- Cu₂MgGeTe₄(110) [I4̄2m]: r2SCAN (remark: may be polar) surface formation energy 0.43 J/m^2
- Ca₂LaRuO₆ [Pc]: r2SCAN+rVV10 computed band-gap energy 1.55 eV
- NaCdVO4 [Cmcm]: HSE06 computed direct band gap 4.70 eV
- Y₂IrGe₂ [C2/m]: r2SCAN mass density 8.26 g/cm^3, ΔE vs. competing phases -9 meV per atom, cohesive energy 5.64 eV/atom, DOS at EF 0.39 per eV per atom
- NaCl [P6₃/mmc]: r2SCAN average volume per atom 26.9 Å³ per atom; vs experiment: NaCl (Fm-3m): volume 22.43 Å³/atom (diffraction)
- Mn₂Co₃Al [Cmmm]: r2SCAN bulk modulus 197 GPa
- TlSr₂SbO₆ [R3̄]: the RPA on formation and cohesion (on r2SCAN's orbitals) E_coh (RPA) 4.41 eV/atom, ACFDT-RPA formation energy -2.139 eV/atom
- Fe₃Ni₄Al [I4/mmm]: r2SCAN maximum atomic magnetic moment μ_max 3.02 Bohr magnetons, volume magnetization μ0M 1.41 T, Fermi-level spin polarization magnitude 36 %, ferromagnetic stabilization energy relative to the lowest competing magnetic order 37 meV per magnetic atom
- Mg3MnO4 [Cmmm]: r2SCAN+U heat of formation -2.76 eV/atom
- Fe₂Al₃Si [Fd3̄m]: r2SCAN maximum atomic magnetic moment μ_max 1.27 Bohr magnetons, volume magnetization μ0M 0.00 T, Fermi-level spin polarization magnitude 0.00 %, ferromagnetic stabilization energy relative to the lowest competing magnetic order -39 meV per magnetic atom
- CuMg₂InSe₄ [I4̄2m]: r2SCAN mass density 4.43 g/cm^3, ΔE vs. competing phases 20 meV per atom, cohesive energy 3.47 eV/atom
- Zr₆ZnSn [Fm3̄m]: r2SCAN total magnetic moment per atom 0.00 μB per atom